crystal & space group & case & experimental value & theory & remark & result \\
\hline
Al4 As3 Sb1 & R3m & biaxial ε_∥ = -1%, (0001) plane & - & PET-OMAD-S (machine-learned potential) & - & volume 24 Å³/atom \\
Al2 Cd2 In1 O8 Sc1 & Pm & pressurized to 6 GPa & - & DFT-PBEsol & - & computed lowest direct band-gap energy E_dir 1.639 eV \\
La2 Na2 O10 Si3 & I4/mmm & - & - & DFT-PBEsol & - & average electron effective mass 0.43 m₀ \\
Eu1 Ge3 V1 & P63/mmc & - & - & PBE+U & - & volume 20 Å³/atom \\
C2 Ge1 Sn1 Ta2 & P3m1 & biaxial ε_∥ = +0.5%, (0001) plane & - & DFT-PBE & - & computed bandgap energy 0.0 eV \\
Mo1 N2 W1 & P-3m1 & - & - & DFT-PBE & - & electronic density of states near the Fermi level (within about 0.2 eV) 0.454 states/eV per atom; average Fermi velocity 7.194 10⁵ m/s \\
2H-SnS2 & P-3m1 & - & density 4.5 g/cm³ (288 to 298 K), a = 3.646, c = 5.893 Å (trigonal layered, single crystal, single-crystal XRD) & PBE+D3(BJ) & - & density 4.495 g/cm^3; mean NN distance 2.582 angstrom; lattice parameter along the a axis 3.667 angstrom; cell parameter along the c axis 5.800 angstrom; average of the 6 shortest interatomic distances from the Sn site 2.582 angstrom \\
RuCo4Cu & C2/m & -1.2% uniaxial strain along [100] & - & DFT-PBE & - & computed bandgap energy 0.0 eV \\
HfSiO4 (hafnium silicate) & F-43m & (111) biaxial strain, ε_∥ = +2%, ε_⊥ = 0 & - & DFT-PBEsol & - & computed lowest direct band-gap energy E_dir 4.984 eV \\
Pb3 S3 Se1 Zn1 & Pm & - & - & PBE0 & - & computed bandgap energy 2.3 eV \\
Sb4 Se3 Te3 & C2/m & - & - & DFT (LDA) & - & volume 29 Å³/atom \\
AgCo3 & Pm-3m & - & - & MACE-MPA-0 (machine-learned potential) & without LO-TO splitting & highest Γ-point phonon frequency 222 cm-1 \\
Ag2 Mg3 Te4 & P-43m & - & - & PBE+D3(BJ) & - & average electron effective mass 0.10 m₀ \\
Cl1 P1 Si1 & Ima2 & pressurized to 1 GPa & - & PBE+D3(BJ) & - & computed bandgap energy 1.3 eV \\
Al1 Au1 Cl4 & R-3m & - & - & PET-MAD-S 1.6 (machine-learned potential) & doubtful: it includes the strain energy of another functional's geometry & heat of formation -0.6 eV per atom \\
V2O5 & Cmmm & on the lattice of Ta2O5 & - & DFT-PBE & - & mean NN distance 1.903 angstrom; average of the 6 shortest interatomic distances from the V site 2.030 angstrom \\
Ge1 O8 Si3 & P3 & pressurized to 1.5 GPa & - & DFT-PBEsol & - & computed lowest direct band-gap energy E_dir 4.838 eV \\
Cd2 Co3 N2 Ni3 & Pmmm & uniaxial [100] strain of +1.5% & - & PET-OMat-S (machine-learned potential) & - & volume 12 Å³/atom \\
Ge2 S5 Sb1 Sc1 & P3m1 & - & - & DFT (LDA) & - & volume 20 Å³/atom \\
Ge1 O8 Si1 Sn2 & Cmm2 & uniaxial ε_[001] = -4.5%, ε_⊥ = 0 & - & rigid-ion Morse (force field) & - & E_strain 37.78 meV atom⁻¹; uniaxial stress (tension positive) -27.27 GPa \\
NiSi & Pmmn & +2.4% uniaxial strain along [010] & unstrained NiSi (Pnma): volume 12.15 Å³/atom (diffraction) & DFT-PBE & - & volume 12 Å³/atom \\
Ni1 Si4 Ti3 & Pm & uniaxial [001] strain of -0.75% & - & DFT (LDA) & - & volume 13 Å³/atom \\
S8 Sn3 V1 & P2/m & uniaxial ε_[010] = -2.4%, ε_⊥ = 0 & - & PBE+D3(BJ) & - & magnetic moment 0.1 μ_B/atom \\
WMoO6 & Fm-3m & - & - & PBEsol+U & - & volume 14 Å³/atom \\